Li2BiVO6 (lithium bismuth vanadium oxide) (space group P4/m), at 6 GPa / optB88-vdW (remark: doubtful) / mean density of states in a window of roughly ±0.2 eV centred on EF: 0.245 states/eV per atom
Ga2Al2P3As (space group Pm), +1.2% biaxial strain in the (100) plane / HSE06@PBE / theoretical band gap: 2.02 eV
ZrTa2C3 (space group P-3m1) / rev-vdW-DF2 / volume: 11.7 Å³ per atom
PtNi3GeSi3 (space group Pm) / PBEsol / shortest Ni–neighbor distance in the first coordination shell: 2.294 angstrom / distance from nickel to the furthest atom in its first coordination sphere: 2.805 angstrom
ordered PbHf0.5Ti0.5O3 (space group Amm2) / PBE (remark: doubtful: it includes the strain energy of another functional's geometry) / formation energy per atom: -2.41 eV/atom
BiAlO3 (bismuth aluminum oxide) (space group R3m), +1.5% biaxial strain in the (0001) plane / LDA (VWN) / hole effective mass (harmonic mean over directions): 1.661 m₀
PdSeS (space group Pca21), +2% biaxial strain in the (001) plane / rev-vdW-DF2 / theoretical band gap: 0.00 eV [measured: unstrained PdSeS (alloy, Pbca): band gap = 0.65 eV]
LaNbO4 (lanthanum niobium oxide) (space group P-4m2), on the lattice of YNbO4 / PBEsol / theoretical band gap: 1.10 eV [measured: LaNbO4 (C2/c): optical gap = 4.35 eV (from a fit that allows for excitons, at an unstated temperature, by diffuse reflectance, on a powder)]
ordered In0.5Ga0.5P0.75Sb0.25 (space group Amm2) / PBEsol / minimum optical phonon frequency ω_min at the Γ point (imaginary modes negative): 20.51 1/cm
cubic LaAlO3, +2% biaxial strain in the (111) plane, other dimensions held / PBEsol / minimum optical phonon frequency ω_min at the Γ point (imaginary modes negative): 109.0 1/cm
CoPd3Si4 (space group Pm), +2.4% biaxial strain in the (001) plane, other dimensions held / PBEsol / density of states at the Fermi level: 0.282 states/eV per atom / elastic strain energy: 18.56 meV per atom / average in-plane stress (σxx + σyy)/2 (tensile > 0): 8.518 GPa
AgCrF5 (silver chromium fluoride) (space group P21/c) / PBE+U / formation energy per atom: -2.32 eV/atom
WMoS4 (space group Pm), -2.4% biaxial strain in the (001) plane / GFN1-xTB (tight binding) / mean density of states in a window of roughly ±0.4 eV centred on EF: 0.301 states/eV per atom
B2 TiOs / vdW-DF-cx / volume: 14.5 Å³ per atom [measured: volume = 14.47 Å³/atom (diffraction)]
In7P6As (space group R3m), +0.8% biaxial strain in the (0001) plane / GFN1-xTB (tight binding) / elastic strain energy: 1.210 meV per atom / average in-plane stress (σxx + σyy)/2 (tensile > 0): 0.899 GPa
Ni-Cu-In compound NiCu7In4 (space group P-3m1), at 16 GPa / LDA / mean density of states in a window of roughly ±0.4 eV centred on EF: 0.241 states/eV per atom